Calculated properties

double perovskite Ba2MgWO6, -1.6% biaxial strain in the (001) plane by PBEsol → calculated band-gap energy 2.79 eV
trigonal PtCuAl (P3m1, no. 156) by PBE → average volume per atom 14.4 Å3/atom
IrPd3Si4 (Pm) by PBE → Pd-site bond length averaged over the 10 nearest neighbours 2.686 angstrom
B2 AlNi (Pm-3m, no. 221), +4.5% biaxial strain in the (111) plane by PBE → average volume per atom 13.0 Å3/atom [experiment: unstrained AlNi (Pm-3m): volume 11.96 Å³/atom (diffraction)]
Hg4SSe3 (P3m1) by PBEsol → average volume per atom 28.2 Å3/atom
SnSi5C6 (P3m1) by HSE03 → calculated minimum vertical band gap 3.166 eV
trigonal Ta2Re2SeTe7 (P3m1, no. 156) by rVV10 → average volume per atom 26.8 Å3/atom
T′-Pr2CuO4 (I4/mmm), +1% biaxial strain in the (001) plane by PBE → electronic DOS in a window of about ±0.2 eV centered on the Fermi energy 1.743 states/eV per atom, near-EF spin polarization 95.44 %, largest atomic spin magnetic moment 1.715 μ_B, energy difference ΔE with respect to the unstrained lattice 2.744 meV atom⁻¹, average in-plane stress (tensile positive) 3.598 GPa [experiment: unstrained Pr2CuO4 (I4/mmm): ordered moment 0.4 μB (for Cu, neutron scattering)]
trigonal Ga4TeSe2S (P3m1, no. 156) by HSE06@PBE → calculated band-gap energy 0.96 eV
tetragonal Sr2ZrTiO6 (I4/m, no. 87), +3% biaxial strain in the (110) plane by PET-OMat-S (machine-learned potential) → average volume per atom 13.8 Å3/atom
rhombohedral EuSrAsI (R3m, no. 160), +4.5% shear strain between [1-100] and [0001] by WC → net magnetization 1.75 Bohr magnetons per atom
orthorhombic CoCu (Pmm2, no. 25) by LAK → net magnetization 0.93 Bohr magnetons per atom
monoclinic Cu7Zn (P2/m, no. 10) by PBEsol → lowest optical-branch frequency at the BZ center (negative for an imaginary mode) 81.60 1/cm
trigonal MgAl2 (P-3m1, no. 164), on the lattice of CdAl2 by PET-OMat-S (machine-learned potential) → lowest optical-branch frequency at the BZ center (negative for an imaginary mode) 82.62 1/cm
orthorhombic KScNb2O6 (Amm2, no. 38) by LAK (remark: doubtful: it includes the strain energy of another functional's geometry) → enthalpy of formation -2.73 eV atom⁻¹
trigonal GaAlPSb (P3m1, no. 156) by PBE → lowest optical-branch frequency at the BZ center (negative for an imaginary mode) 61.16 1/cm